HfZr2O6 (space group No. 71) by MACE-MPA-0 (machine-learned potential) => V/N 11.3 Å³ per atom
distrontium cuprate (space group No. 71), (001)-plane biaxial strain: +1.5% by PET-OMat-S (machine-learned potential) => V/N 15.2 Å³ per atom [measured: unstrained Sr2CuO3 (Immm): volume = 14.54 Å³/atom (diffraction)]
AlB5As6 (space group No. 187) by PBE+D3(BJ) => V/N 19.5 Å³ per atom
MgCdZn4O6 (space group No. 8), -2.4% [010] uniaxial strain by PBE => V/N 12.9 Å³ per atom
monoclinic Nb6C5 (space group C2/m), +1.5% biaxial strain in the (010) plane by PET-OMat-S (machine-learned potential) => V/N 12.7 Å³ per atom [measured: unstrained Nb6C5 (C2/m): volume = 12.00 Å³/atom (diffraction)]
SnGe3O7 (space group No. 5) by r2SCAN => V/N 12.0 Å³ per atom
Ba2SrTi3O9 (space group No. 65), (001)-plane biaxial strain: -2% by PBEsol => V/N 12.0 Å³ per atom
CoAl4 (space group No. 166) by SevenNet-0 (machine-learned potential) => V/N 15.0 Å³ per atom
Ba4SrZr5O15 (space group No. 65) by rigid-ion Morse (force field) => V/N 14.7 Å³ per atom
SiO2 (space group P6222) by PET-OMat-S (machine-learned potential) => V/N 14.0 Å³ per atom [measured: volume = 13.23 Å³/atom (diffraction)]
α-silicon nitride (space group No. 159), -1% [0001] uniaxial strain by PBEsol => V/N 10.5 Å³ per atom [measured: unstrained Si3N4 (P31c): volume = 10.49 Å³/atom (diffraction)]
Al3PAs2 (space group No. 44) by LDA => V/N 21.5 Å³ per atom
HgBrI (space group No. 115) by PBE+D3(BJ) => V/N 36.5 Å³ per atom
rutile hafnium oxide by LDA => V/N 12.2 Å³ per atom [measured: HfO2 (P21/c): volume = 11.53 Å³/atom (diffraction)]
ScTaH2 (space group Pmmm) by PBE => V/N 11.5 Å³ per atom
L10 PdZn (space group No. 123), -2% [100] uniaxial strain by PBEsol => V/N 13.7 Å³ per atom [measured: unstrained PdZn (P4/mmm): volume = 14.06 Å³/atom (diffraction)]
PtNiGeSi (space group No. 6) by SCAN => V/N 13.9 Å³ per atom
NaLiB2F8 (space group No. 38) by PET-MAD-S 1.6 (machine-learned potential) => V/N 10.9 Å³ per atom
Sn4S5Se3 (space group Pm), Pm order with 54% unlike pairs by MACE-MPA-0+D3(BJ) (machine-learned potential) => V/N 23.5 Å³ per atom
Ba3Ti2ZrO9 (space group No. 65) by r2SCAN => V/N 13.5 Å³ per atom
Ni2InSb (space group Pmn21) by PBEsol => V/N 16.1 Å³ per atom
Cd5HgS6 (space group No. 8) by PBE => V/N 26.2 Å³ per atom
ScYN2 (space group No. 141) by MACE-MPA-0 (machine-learned potential) => V/N 13.2 Å³ per atom
Mg10GeBi (space group No. 5), (001)-plane biaxial strain: +2.4% by LDA => V/N 22.1 Å³ per atom